{"compound": "MnPd₂Al", "space_group": "I4/mmm, No. 139", "method": "HSE06 hybrid DFT", "remark": "not the ground state", "net magnetization [μB/atom]": 0.00}
{"compound": "NbCo₄Ni₃Si₄", "space_group": "Pm, No. 6", "method": "PET-OMat-S (machine-learned potential)", "ΔH_f [eV per atom]": -0.42}
{"compound": "Ge₂In₂Te₅", "space_group": "P-3m1, No. 164", "method": "rev-vdW-DF2", "ΔH_f [eV per atom]": -0.17}
{"compound": "PtSe₂", "system": "two-dimensional crystal", "method": "GGA-PBE", "remark": "doubtful", "m_h* (harmonic average over directions) [m0]": 8.864}
{"compound": "Sr2HfZrO6", "space_group": "P4/m", "system": "on the lattice of Sr2HfTiO6", "method": "PBE+U", "calculated bandgap energy [eV]": 3.55}
{"compound": "Ge₂ScGaS₅", "space_group": "P3m1, No. 156", "method": "rev-vdW-DF2", "average volume per atom [Å3/atom]": 19.9}
{"compound": "spinel Y2CdS4", "space_group": "Fd-3m", "method": "vdW-DF-cx", "electron effective mass [m0]": 0.22}
{"compound": "Fe₃PtPd₄", "space_group": "P4/mmm, No. 123", "method": "MACE-MPA-0 (machine-learned potential)", "bulk modulus B [GPa]": 181}
{"compound": "CsCl-type TlBr", "space_group": "Pm-3m, No. 221", "method": "CHGNet 0.3.0 (machine-learned potential)", "average volume per atom [Å3/atom]": 33.1, "experiment": "volume = 31.52 Å³/atom (diffraction)"}
{"compound": "Cd₃ZnTe₂Se₂", "space_group": "Amm2, No. 38", "method": "r2SCAN meta-GGA", "m_h* (harmonic average over directions) [m0]": 0.216}
{"compound": "Pb₂ZrTiO₆", "space_group": "Pmm2, No. 25", "method": "GGA-PBE", "d_max from Pb to its first coordination shell [Å]": 2.931}
{"compound": "awaruite (Ni₃Fe)", "method": "GGA-PBE", "electronic density of states near the Fermi level (within about 0.2 eV) [states/eV per atom]": 0.699, "average Fermi velocity [10⁵ m/s]": 3.444, "spin polarization around the Fermi energy [%]": -58.96, "max. atomic spin moment m_s [μ_B]": 2.809, "experiment": "ordered moment = 2.97 μB (Cu3Au type, for Fe, ordered, neutron diffraction)"}
{"compound": "Ba₂ZrSnO₆", "space_group": "P4/mmm, No. 123", "system": "[001] axis strained uniaxially by +3%", "method": "GGA-PBEsol", "energy relative to the unstrained structure [meV/atom]": 9.485, "axial stress under uniaxial loading (tensile positive) [GPa]": 7.002}
{"compound": "WC-type NbN", "space_group": "P-6m2", "system": "-1.5% biaxial strain in the (0001) plane", "method": "LAK", "average volume per atom [Å3/atom]": 10.9, "experiment": "unstrained NbN (P-6m2): volume = 10.44 Å³/atom (diffraction)"}
{"compound": "LuSF", "space_group": "R-3m, No. 166", "method": "SevenNet-l3i5 (machine-learned potential)", "ΔH_f [eV per atom]": -2.99}
{"compound": "In4HfZrSi2O14", "space_group": "Cm", "method": "SevenNet-l3i5 (machine-learned potential)", "bulk modulus B [GPa]": 109}
{"compound": "Na2LiF3", "space_group": "P-3m1", "system": "+2% biaxial strain in the (0001) plane", "method": "GGA-PBE", "energy relative to the unstrained structure [meV/atom]": 2.235, "average in-plane stress (tensile positive) [GPa]": 1.941}
{"compound": "InGaAl₂N₄", "space_group": "P-42m, No. 111", "method": "PBE+D3(BJ)", "calculated bandgap energy [eV]": 2.07}
{"compound": "BiSbSeTe₂", "space_group": "Imm2, No. 44", "method": "GGA-PBEsol", "electronic density of states near the Fermi level (within about 0.2 eV) [states/eV per atom]": 0.648}
{"compound": "CrI₂", "space_group": "P2₁, No. 4", "system": "+1.5% isotropic strain within the (010) plane", "method": "SCAN", "net magnetization [μB/atom]": 0.00}
{"compound": "Sn₇Ge₃Si₂", "space_group": "P3m1, No. 156", "system": "[1-100] axis strained uniaxially by -2.4%", "method": "GFN1-xTB (tight binding)", "energy relative to the unstrained structure [meV/atom]": 2.706, "axial stress under uniaxial loading (tensile positive) [GPa]": -1.236}
{"compound": "HgZn₃S₂Se₂", "space_group": "P3m1, No. 156", "method": "GGA-PBE", "average volume per atom [Å3/atom]": 23.5}
{"compound": "Ge₉Si", "space_group": "I-4m2, No. 119", "system": "+2.4% biaxial strain parallel to (001), zero out-of-plane strain", "method": "r2SCAN meta-GGA", "average distance from each atom to its closest neighbor [Å]": 2.481, "minimum distance from Si to its nearest neighbors [Å]": 2.457, "d_max from Si to its first coordination shell [Å]": 2.457}
{"compound": "Cs₂Na₂Sb₂O₅", "space_group": "Cm, No. 8", "system": "+2% isotropic strain within the (010) plane", "method": "GGA-PBE", "calculated bandgap energy [eV]": 2.72}